With r2SCAN, we obtain for monoclinic lanthanum molybdenum oxide LaMoO₄ (space group C2/c, monoclinic) a magnetization M of 0.00 μB per atom. With r2SCAN, we obtain for Hf5IrAl2 (space group I4/mcm) a density ρ of 11.84 g cm⁻³, an E_compound − E_competing phases of 109 meV per atom, a cohesive energy per atom of 6.22 eV/atom and a density of states at the Fermi energy of 0.79 per eV per atom. With r2SCAN, we obtain for Mg3Rh3In (space group R-3m) a ΔE_f of -0.52 eV/atom. With r2SCAN, we obtain for a (001)-oriented K2NiF4-type distrontium titanate surface (remark: on (001), next to O and Sr) an activation barrier E_a for dissociative adsorption of H₂(g) calculated with the r2SCAN functional of 0.181 eV, an E_a(H₂* dissociation, r2SCAN) of 0.27 eV, a r²SCAN transition state energy for dissociative chemisorption of H₂ of 0.18 eV and a r2SCAN energy of H₂ fragments coadsorbed on neighboring sites of 0.13 eV. With r2SCAN, we obtain for rhombohedral plutonium zirconium oxide Pu₆ZrO₁₂ (space group R3̄, rhombohedral) a largest site-resolved magnetic moment of 4.08 μ_B, a saturation magnetisation μ_0M_s of 1.17 T, an absolute spin polarisation at the Fermi level of 100 % and an energy advantage of parallel spin alignment over the best alternative arrangement of 11 meV per magnetic atom. Calculations on tetragonal potassium tetraperoxoniobate(V) (K₃Nb(O₂)₄) (space group I4̄2m, tetragonal) with r²SCAN+rVV10 yield a bulk modulus K of 43 GPa. With G₀W₀@r²SCAN, we obtain for triclinic C₆H₁₈B₁₀O₂ (space group P1̄, triclinic) a theoretical spin-orbit-corrected G0W0 minimum direct gap of 8.39 eV and a smallest vertical gap minus band gap by single-shot GW including spin-orbit effects of 0.00 eV. Calculations on triclinic indium aluminum molybdenum oxide In₁₇AlMo₃O₃₆ (space group P1, triclinic) with HSE06 yield a theoretical fundamental gap including spin–orbit effects of 3.72 eV, a density ρ of 6.83 g cm⁻³ and an E_compound − E_competing phases of 53 meV per atom. With r2SCAN, we obtain for La2SbN (space group P21/m) a ΔE_f of -1.59 eV/atom. Calculations on the (310) surface of Mg3Hg12WS16 (space group I-43m) with r²SCAN+rVV10 (remark: perhaps lowered by a distortion) yield a γ_surf of 0.32 J m-2. With r2SCAN, we obtain for a (101)-oriented monoclinic ordered Sr₁.₅Ca₀.₅SiO₄ surface (space group C2/c, monoclinic) a γ_surf of 1.17 J m-2. With r²SCAN+rVV10, we obtain for orthorhombic copper manganese telluride Cu₂MnTe₃ (space group Pmmn, orthorhombic) an exfoliation energy per unit area of 23.0 meV/Å^2 and an E_exf (no vdW term) of 7.66 meV/Å^2. With r2SCAN, we obtain for the (001) surface of AgHg2GaS4 (space group I-42m) an E_vac − E_VBM of 5.69 eV. With HSE06, we obtain for monoclinic dilead trioxide (Pb₂O₃) (space group P2₁/c, monoclinic) a theoretical smallest direct gap of 2.16 eV. With r²SCAN+rVV10, we obtain for a neutral vacant Sb site (VSb) in orthorhombic Sb1 Sc1 Se3 (space group Pnma, orthorhombic) a total magnetic moment change ΔM upon vacancy formation of 1 μ_B. Calculations on 8H-zinc(II) sulfide (space group P6₃mc, hexagonal) with r²SCAN+rVV10 yield a volume of 19.4 Å^3/atom. Measurements on ZnS (P63mc) find a volume of 19.71 Å³/atom (8-layer polytype, diffraction). With r2SCAN, we obtain for Sr3N2 (space group Ia-3) a bulk modulus K of 55 GPa. Calculations on orthorhombic calcium titanium tin oxide CaTi₂SnO₆ (space group Pmn2₁, orthorhombic) with PBEsol yield a volume of 11.7 Å^3/atom. With r2SCAN, we obtain for a (0001)-oriented rhombohedral scandium vanadium oxide Sc₆VO₁₂ surface (space group R3̄, rhombohedral) a γ_surf of 0.81 J m-2. With HSEsol, we obtain for monoclinic magnesium mercury selenide Mg₂HgSe₃ (space group Cc, monoclinic) a magnetization M of 0.00 μB per atom. Calculations on monoclinic Ag2 Cd1 S3 Si1 Te1 (space group Cm, monoclinic) with r2SCAN yield a magnetization M of 0.00 μB per atom. Calculations on interstitial B in La3Ni2Cu3 (space group Cmcm) with r2SCAN (remark: with the framework broken) yield a binding energy for single-B insertion of -0.57 eV. With r2SCAN, we obtain for tetragonal rhenium iron germanide Re₂FeGe (space group I4̄m2, tetragonal) a largest site-resolved magnetic moment of 2.58 μ_B, a saturation magnetisation μ_0M_s of 0.57 T and an absolute spin polarisation at the Fermi level of 30 %. Calculations on orthorhombic strontium thioaluminate (SrAl₂S₄) (space group Cccm, orthorhombic) with PBEsol, at the ground state's structure yield an estimated energy of the trivalent cerium 5d state below the bottom of the conduction band of 1.82 eV. With r2SCAN, we obtain for cubic samarium palladium selenide SmPd₃Se₄ (space group Pm3̄n, cubic) a ΔE_f of -0.93 eV/atom. Calculations on orthorhombic LaAg₅Cd₇ intermetallic (space group Imm2, orthorhombic) with r²SCAN+rVV10 yield a volume of 20.4 Å^3/atom. With r2SCAN, we obtain for the (001) face of tetragonal Gd₅Ni₂Bi intermetallic (space group I4/mcm, tetragonal) (slab: large) a ΔE_O* (r2SCAN) of -3.012 eV. Calculations on monoclinic lithium zinc tin sulfide Li₂ZnSnS₄ (space group Pc, monoclinic) with r2SCAN yield a dE_g/dT near 300 K (fixed lattice, r2SCAN phonons) of -0.877 meV/K. Calculations on monoclinic tellurium pentoxide (Te₂O₅) (space group P2₁, monoclinic) with the study of doping limits (r²SCAN+rVV10, against HSE06's band edges) yield an n-type doping limit below the conduction band minimum of 0.07 eV. Calculations on triclinic As2 Co2 O8 Sr1 (space group P1̄, triclinic) with harmonic phonons (r²SCAN+U, with PBEsol+U's Born charges) yield a lowest optical phonon frequency at Γ from r2SCAN+U (negative if imaginary) of 70 cm-1, a highest zone-centre mode frequency from r²SCAN+U, neglecting LO–TO splitting of 899 cm-1, a min ω_ph(q) over cell-doubling q (r2SCAN+U, < 0 if imaginary) of 34 cm-1, a frequency of the most unstable phonon mode from r²SCAN+U (negative, or 0 if all modes are stable) of 0 cm-1, a maximum phonon frequency (r2SCAN+U) of 911 cm-1 and an average phonon frequency (r2SCAN+U) of 370 cm-1. With RPBE, we obtain for a (101)-oriented NP-LaPdSn surface a H adsorption energy (RPBE) of -0.33 eV, a DFT-RPBE OH adsorption energy of -1.43 eV and a difference in adsorption energy (H minus OH) calculated with the RPBE functional of 1.10 eV. With r²SCANh, we obtain for triclinic C1 Ge8 S48 Si15 (space group P1, triclinic) a magnetization M of 0.00 μB per atom.